Q: What does DFT (LDA) give for TiSn2PtTe8 (titanium tin platinum telluride) (Cm)?
A: The density of states within about 0.4 eV of the Fermi energy is 0.481 states/eV per atom.

Task: estimate the r²SCAN+D4 result for C2H8BrN (C2/m).
Answer: average volume per atom 10 Å³ per atom

Task: estimate the DFT (LDA) result for NiAuCo3In intermetallic (P-6m2) (remark: doubtful: it includes the strain energy of another functional's geometry).
Answer: ΔH_f 0.3 eV/atom

Task: estimate the hybrid DFT (HSE06) result for Ni4AgSe8 (nickel silver selenide) (F-43m).
Answer: average volume per atom 20 Å³ per atom

Task: estimate the DFT (r2SCAN) result for In2Ga2Sb3As (R3m).
Answer: average volume per atom 31 Å³ per atom

Task: estimate the SevenNet-l3i5 (machine-learned potential) result for RbHgNO3Cl2 (P6_3/mmc).
Answer: ΔH_f -0.9 eV/atom

Q: What does HSEsol give for HfMo6P4 (hafnium molybdenum phosphide) (P-6m2)?
A: The average volume per atom is 14 Å³ per atom.

Task: estimate the LDA+U result for SrBiFeSnO6 (R3) (fixed SrBiFeTiO6 cell).
Answer: highest spin magnetic moment among all atomic sites 4.083 μ_B

Q: What does DFT (r2SCAN) give for Zr3VO (zirconium vanadium oxide) (Cmcm) (ferromagnetic order)?
A: The ΔH_f is -1.2 eV/atom.

Task: estimate the hybrid DFT (HSE06) result for ZrPt7 intermetallic (Fm-3m).
Answer: computed band gap E_g 0.0 eV

Q: What does DFT (PBEsol) give for RbIrS2 (rubidium iridium sulfide) (P-3m1)?
A: The harmonic mean of the directional hole effective masses is 0.890 mₑ, the Voigt–Reuss–Hill shear modulus is 41.33 GPa, the modulus of elasticity (Hill average) is 105.3 GPa, the C11 is 160.3 GPa and the C12 is 57.27 GPa.

Task: estimate the hybrid DFT (HSE06) result for pyrochlore-type indium disilicate (at 15 GPa).
Answer: computed smallest valence-to-conduction band gap at the same k-point 4.781 eV

Q: What does DFT (PBEsol) give for Sc3GaAl2N6 (Cm) (-1.6% uniaxial strain along [001])?
A: The average electron effective mass is 0.72 mₑ.

Q: What does MS0 give for NbWMo2Te8 (niobium tungsten molybdenum telluride) (Pmm2) (remark: doubtful: it includes the strain energy of another functional's geometry)?
A: The ΔH_f is -0.3 eV/atom.

Task: estimate the r²SCAN+rVV10 result for Ca2LiGa3Al4 intermetallic (P-4m2).
Answer: average volume per atom 20 Å³ per atom

Q: What does DFT (r2SCAN) give for RuSb (ruthenium antimonide) (Pnma) (under biaxial strain of +0.8% in the (010) plane)?
A: The longest Sb–neighbour distance in the first coordination sphere is 2.732 Å and the ε_zz (z normal to the (010) plane) is -1.324 %.

Q: What does MACE-MPA-0 (machine-learned potential) give for Sr3GeS (Pm-3m)?
A: The bulk modulus B is 22 GPa.

Q: What does DFT (PBEsol) give for NiAs-type niobium monosulfide (at 5 GPa)?
A: The average volume per atom is 15 Å³ per atom.
When NbS (P63/mmc) at ambient pressure is measured, the volume is 15.42 Å³/atom (diffraction).

Q: What does PET-MAD-S 1.6 (machine-learned potential) give for Al13P2 (R-3m)?
A: The Voigt–Reuss–Hill shear modulus is 12.06 GPa, the modulus of elasticity (Hill average) is 33.67 GPa, the C11 is 82.05 GPa, the C12 is 53.27 GPa, the C13 is 33.04 GPa and the C33 is 84.80 GPa.

Task: estimate the TPSS result for Sb2RuTiO6 (C2/m).
Answer: average volume per atom 13 Å³ per atom

Q: What does DFT (PBEsol) give for LaCoGe2 (lanthanum cobalt germanide) (Cmcm)?
A: The computed band gap E_g is 0.0 eV.

Task: estimate the PET-OMAD-S+D3(BJ) (machine-learned potential) result for CO2 (carbon dioxide) (Pbcn).
Answer: average volume per atom 15 Å³ per atom
Measurements on CO2 (Pa-3) find a volume of 14.82 Å³/atom (150 K, diffraction).

Task: estimate the MGGAC result for LaYSi2O7 (C2/m) (C2 ordering, 67% unlike pairs).
Answer: average electron effective mass 0.65 mₑ

Task: estimate the SevenNet-0+D3(BJ) (machine-learned potential) result for CuAgBiO3 (Pc).
Answer: ΔH_f -0.7 eV/atom